In2AlBi3 [No. 8], on the lattice of In2AlSb3 / DFT-PBEsol (remark: without LO-TO splitting) / top zone-centre optical mode 234 cm⁻¹
Al4P2AsSb [No. 25], at 1.5 GPa / DFT-HSE06 / calculated lowest direct bandgap 1.291 eV
Ge5Si3 [Cm], +2% biaxial strain in the (010) plane / GFN1-xTB (tight binding) / calculated lowest direct bandgap 0.560 eV
HfO2 [P42/nmc], +1.5% uniaxial strain along [001] / DFT-r2SCAN (remark: without LO-TO splitting) / top zone-centre optical mode 690 cm⁻¹ [measured: unstrained HfO2 (P21/c): highest zone-centre phonon 773 cm⁻¹ (Raman scattering)]
NiAu2In [No. 123] / MS0 / cell volume per atom 15.9 Å³/atom
Ta2GeSi3 [Cm] / r2SCAN+SOC / mean density of states in a window of roughly ±0.2 eV centred on E_F 0.254 states/eV per atom
TiIrRuGe [I-4m2] / DFT-HSE06 / elastic tensor component C13 186.3 GPa / elastic tensor component C33 405.1 GPa / elastic tensor component C44 109.7 GPa / Hill-averaged Poisson ratio 0.307 / longitudinal sound velocity v_l (polycrystalline) 5.810 km/s / polycrystalline transverse sound velocity 3.063 km/s
IrRhPt4Al6 [I4/mmm] / PET-OMat-S (machine-learned potential) / bulk modulus K 157 GPa